| Formula | Space group | observed | Theory | Volume [Å³ per atom] |
|---|---|---|---|---|
| K$_2$NiH$_5$ | P4/mmm | - | r²SCAN | 15.3 |
| Ba$_2$Ag$_2$O$_5$ | Pna2$_1$ | - | r2SCAN+U+rVV10 | 17.6 |
| CaGd$_2$O$_4$ | Fd$\bar{3}$m | - | r²SCAN | 16.5 |
| AgCu$_2$PS$_4$ | Pmn2$_1$ | - | r²SCAN | 18.5 |
| YP$_5$ (yttrium pentaphosphide) | P2$_1$/m | - | r2SCAN+rVV10 | 20.2 |
| BaCu$_3$S$_3$ | Pnma | - | r2SCAN+rVV10 | 19.6 |
| AuInO$_2$ | P6$_3$/mmc | - | r²SCAN | 14.8 |
| Li$_8$TiO$_6$ | P6$_3$cm | - | r²SCAN | 9.4 |
| Sc$_2$PtSn | Fm$\bar{3}$m | - | r2SCAN+rVV10 | 19.9 |
| Mn$_2$CoAl$_2$B$_2$ | Cmmm | - | r²SCAN | 10.1 |
| rock-salt niobium monocarbide | Fm$\bar{3}$m | volume 11.16 Å³/atom (diffraction) | r²SCAN | 11.2 |
| ABW-type LiZnPO$_4$·H$_2$O | - | LiZnPH2O5 (Pca21): volume 10.40 Å³/atom (293 K, diffraction) | r2SCAN+rVV10 | 10.4 |
| Ti2AuN MAX phase | - | - | r²SCAN | 13.3 |
| Mg$_2$ZnSe$_2$S | Cmc2$_1$ | - | r²SCAN | 23.8 |
| Cu$_{11}$Mn$_{13}$O$_{32}$ | R3 | - | r2SCAN+U | 10.3 |
| CaBi$_2$O$_6$ | P$\bar{3}$1m | - | r²SCAN | 14.7 |
| Sc$_2$ZnN | Cmcm | - | r²SCAN | 15.1 |
| CuSr2TeO6 | #139 | CuSr2TeO6 (I4/m): volume 12.49 Å³/atom (diffraction) | HSE06 | 12.6 |
| TiV$_2$C$_2$ | Immm | - | r²SCAN | 11.1 |
| TaCr | Pm$\bar{3}$m | - | r²SCAN | 14.9 |
| Zn2TeS | I-42d | - | r²SCAN | 23.7 |
| face-centered cubic gadolinium | - | Gd (P63/mmc): volume 33.05 Å³/atom (106 K, diffraction) | r²SCAN | 32.7 |
| Sr$_4$Sb$_2$O | I4/mmm | - | r2SCAN+rVV10 | 33.3 |
| ordered In$_{1.5}$Ga$_{0.5}$O$_3$ | R$\bar{3}$ | - | HSE06 | 12.2 |
| RbInTe | Pnma | - | r²SCAN | 41.0 |
| Ta2VO6 | P42/mnm | volume 11.05 Å³/atom (diffraction) | r2SCAN+rVV10 | 11.4 |
| Li$_3$Ni$_4$Cu | Pmna | - | r²SCAN | 10.9 |
| Cu2MgIn2S5 | C2221 | - | r²SCAN | 21.5 |
| Ag$_2$HgGeTe$_4$ | I$\bar{4}$ | - | r2SCAN+rVV10 | 31.7 |
| breithauptite (nickel antimonide) | - | volume 17.22 Å³/atom (diffraction) | r²SCAN | 17.1 |
| Th$_2$C$_2$Sb | C2/c | - | r²SCAN | 22.3 |
| Ag$_3$ZrTe$_4$ | P$\bar{4}$3m | - | r²SCAN | 33.4 |